First-principles data

FeCoPt (Imm2); LAK; net magnetic moment: 1.80 μB per atom
ordered Si0.5Ge0.5 (R3m), +0.5% equibiaxial strain in (0001); GW (G0W0 from PBE); theoretical band gap: 0.88 eV [experiment: Si0.5Ge0.5 (alloy, amorphous): optical gap 1.45 eV (film, hydrogenated a-Si,Ge:H, about 50 at.% Ge, glow discharge, Tauc plot)]
ordered Mg0.5Zn0.5O (P3m1); HSE06+D3(BJ); theoretical band gap: 3.50 eV [experiment: Mg0.5Zn0.5O (alloy): band gap 4.5 eV (film, metastable solid solution)]
LuNiBi (F-43m), at the lattice parameters of LuNiSb; DFT-LDA; largest spin moment on one atom: 0.000 μB
Pb4Nb2O9 (P-3m1), at a pressure of 2 GPa; r2SCAN meta-GGA; change in volume: -2.154 %
ordered Ta0.6Nb0.4C (C2/m), +2.4% equibiaxial strain in (001); DFT (PBE); density of states within about 0.2 eV of the Fermi level: 0.346 states/eV per atom; energy relative to the unstrained cell: 25.90 meV/atom; mean in-plane stress, positive in tension: 14.79 GPa
Mo6NiS8 (R-3); DFT-LDA; net magnetic moment: 0.01 μB per atom
YInGa2Al2P6 (Cm), -1.6% equibiaxial strain in (010); DFT (PBEsol); longest distance from Al to its first shell of neighbours: 2.441 Å; strain normal to the (010) plane: 1.300 %
AgGaSeS (I212121), at the lattice parameters of AgInSeS; PBE0; theoretical smallest direct gap: 1.961 eV [experiment: AgGaSeS (alloy, I-42d): band gap 2.33 eV (nanostructure, UV-vis absorption edge extrapolation)]
InAsO4 (indium arsenate) (Cmmm); mBJ; mean electron effective mass: 0.29 electron masses
Y3Sc3GaN7 (R3m); DFT (PBE); density: 5.346 g/cm³; mean distance to the nearest neighbour: 2.306 Å; lattice constant a: 3.310 Å; lattice constant c: 55.90 Å; mean distance from the Ga site to its 6 nearest neighbours: 2.243 Å
ordered Ge0.75Si0.25 (P-3m1), -1% equibiaxial strain in (11-20); Tersoff (force field) (remark: without LO-TO splitting); highest zone-center phonon frequency: 439 cm⁻¹